Simulation summary

DFT (PBE) gives CoMnVS4 [Imma] a magnetic moment per atom of 0.98 μB/atom.
r2SCAN meta-GGA gives Co₂F₈K₂Sr [R-3m] a magnetic moment per atom of 0.46 μB/atom.
r2SCAN+rVV10 predicts that AlCo₂ [P-3m1] has a magnetic moment per atom of 0.96 μB/atom.
PBE+U gives Mn4BO7 [P63] a magnetic moment per atom of 1.42 μB/atom.
Experiment gives Co0.75Mn0.25 (alloy, Fm-3m) a saturation moment per atom of 0.5 μB (magnetisation). r2SCAN meta-GGA predicts that MnCo3 [Cmmm] has a magnetic moment per atom of 2.22 μB/atom.
DFT (PBEsol) gives Fe₂PdPt [Pmmm] a magnetic moment per atom of 1.63 μB/atom.
r2SCAN meta-GGA gives ScBiFe2O6 [R3] (spins ferromagnetic) a magnetic moment per atom of 0.60 μB/atom.
r2SCAN+rVV10 predicts that FeNiPtTi [Pmmm] (at the lattice parameters of MnFePtNi) (remark: doubtful) has a magnetic moment per atom of 0.47 μB/atom.